| Formula | Symmetry | System | Method | Remark | Result | measured |
|---|---|---|---|---|---|---|
| CoSi | Pnma, #62 | (001) biaxial strain, ε = -1.2% | SG4 | - | V/N 11.1 Å³ per atom | - |
| SrAu5 | P6/mmm, #191 | constrained to the SrPt5 lattice | DFT-r2SCAN | - | c-axis resistivity–mean free path product 8.419 10⁻¹⁶ Ω m² | - |
| Cd2AlBiO6 | R3 | - | MACE-MPA-0 (machine-learned potential) | - | lowest q = 0 optical phonon frequency ν_opt (minus sign if imaginary) 88.65 cm-1 | - |
| Rb2CaMgSb2 | P-4m2, #115 | - | PET-OMAD-S (machine-learned potential) | - | formation energy from the elements -0.70 eV per atom | - |
| In5As3Sb2 | R3m, #160 | - | AM05 | doubtful: it includes the strain energy of another functional's geometry | formation energy from the elements -0.14 eV per atom | - |
| MgAg2SnTe4 | I-4, #82 | - | DFT-HSE06 | - | V/N 33.7 Å³ per atom | - |
| Ge6SiC | R3m | - | MS-B86bl | - | density of states within about 0.2 eV of the Fermi energy 0.060 states/eV per atom | - |
| Sn3S4Se2 | C2/m | - | r²SCAN+D3(BJ) | without LO-TO splitting | highest-frequency Γ mode without LO–TO splitting 327 cm-1 | - |
| MgPbCdSnTe4 | P2/m, #10 | - | BEEF-vdW | - | polycrystalline shear modulus in the Voigt-Reuss-Hill approximation 19.42 GPa; polycrystalline Young's modulus (Hill) 50.13 GPa; maximum zone-centre vibrational frequency of the computational cell 171.5 cm-1; mixing energy relative to Pb2CdSnTe4 and Mg2CdSnTe4 in the P2/m structure 7.425 meV atom⁻¹; Poisson's ratio (Voigt–Reuss–Hill average) 0.291; aggregate compressional wave velocity V_P 3.225 km/s | - |
| Al2PSb | Cm, #8 | constrained to the Ga2PSb lattice | DFT-r2SCAN | - | calculated band gap E_g 1.08 eV | - |
| Ti3FeRh2 | P4/mmm, #123 | - | DFT-HSE06 | - | density of states within about 0.4 eV of the Fermi energy 0.394 states/eV per atom | - |
| BeCd3Se2Te2 | Cmm2 | - | DFT-r2SCAN | - | formation energy from the elements -0.62 eV per atom | - |
| HfZr2NbN4 | Pmmm, #47 | - | SevenNet-l3i5 (machine-learned potential) | without LO-TO splitting | highest-frequency Γ mode without LO–TO splitting 520 cm-1 | - |
| CaF2 | Fm-3m | - | rSCAN | - | calculated minimum direct band gap 8.214 eV | smallest direct gap 12.1 eV (far-UV reflectance) |
| Ag2HgGeTe2S2 | C2, #5 | - | DFT-HSE06 | - | conduction-band effective mass 0.09 m_e | - |
| SrAgI6 | P-1, #2 | - | SOGGA | - | formation energy from the elements -0.86 eV per atom | - |
| Li2AgAsS4 | I-42m, #121 | - | DFT-HSE06 | - | calculated minimum direct band gap 2.994 eV | - |
| LiTlSSe | Cc, #9 | - | DFT-r2SCAN | - | formation energy from the elements -0.76 eV per atom | - |
| KAg3ZrSe4 | P-43m, #215 | - | DFT-PBEsol | - | ε_s 6.7 | - |
| ScNbO4 | C2/m | - | DFT-PBEsol | - | K_0 164 GPa | - |
| La2MgZnN | P4/mmm, #123 | at 4.5 GPa | DFT-PBEsol | - | density of states within about 0.2 eV of the Fermi energy 0.681 states/eV per atom | - |
| FeZn2Cu | P4/mmm | - | DFT-HSE06 | - | lowest q = 0 optical phonon frequency ν_opt (minus sign if imaginary) 116.2 cm-1 | - |
| SbAlF6 | R-3 | - | DFT-HSE06 | - | calculated band gap E_g 6.02 eV | - |
| VSiSb | P4/nmm, #129 | - | DFT-PBEsol | - | formation energy from the elements -0.38 eV per atom | - |
| Ba2Sr2As2O | I4/mmm, #139 | - | DFT-PBEsol | - | lowest q = 0 optical phonon frequency ν_opt (minus sign if imaginary) 56.19 cm-1 | - |
| MgLaScCd | F-43m, #216 | - | HSE03 | - | calculated band gap E_g 0.00 eV | - |
| LaScSe2 | R3m, #160 | - | DFT-PBEsol | - | lowest q = 0 optical phonon frequency ν_opt (minus sign if imaginary) 122.8 cm-1; phonon resistivity ρ_ph perpendicular to c at T = 300 K 27.87 micro-ohm cm; phonon-limited resistivity along the c axis at 300 K 55.45 micro-ohm cm; electron-phonon interaction constant lambda 0.184; mean free path l_e of conduction electrons at 300 K 10.46 nm | - |
| PbLaS2F | P4/nmm, #129 | constrained to the BaLaS2F lattice | DFT-r2SCAN | without LO-TO splitting | highest-frequency Γ mode without LO–TO splitting 345 cm-1 | - |
| MoRu4Co | R3, #146 | - | DFT-HSE06 | - | formation energy from the elements 0.21 eV per atom | - |
| LaInTe2 | R3m | +1% uniaxial strain along [11-20] | SCAN0 | - | calculated minimum direct band gap 2.856 eV | - |
| Mg2GeZnO4 | Pmm2, #25 | - | rVV10 | - | formation energy from the elements -1.97 eV per atom | - |
| SnSi4C2Ge3 | Imm2, #44 | - | DFT-r2SCAN | - | density of states within about 0.2 eV of the Fermi energy 0.118 states/eV per atom | - |